Simulation summary

[PET-OMAD-S (machine-learned potential)] BaAl2TiO6 (space group P21/c), under 2.5 GPa pressure: V/N = 12.3 A^3/atom
[r²SCAN+D3(BJ)] C17H10N5O8Se4 (space group P-1): V/N = 11.8 A^3/atom
[DFT (PBEsol)] WFe2Ni (space group P4/mmm): V/N = 11.4 A^3/atom
[DFT (r2SCAN)] BaIr2Ga5 (space group Immm): V/N = 20.6 A^3/atom
[hybrid DFT (HSE06)] Pt2Ge2TeSe (space group P21), +1% uniaxial strain parallel to [010]: V/N = 19.5 A^3/atom
[MACE-MPA-0 (machine-learned potential)] Mn2Fe2Pt3 (space group Imm2): V/N = 13.8 A^3/atom
[DFT (r2SCAN)] strontium indate (space group Ama2): V/N = 17.6 A^3/atom; vs expt.: SrIn2O4 (Pnma): volume 13.10 Å³/atom (diffraction)
[optPBE-vdW] Cu2CrCl6 (space group R3): V/N = 22.2 A^3/atom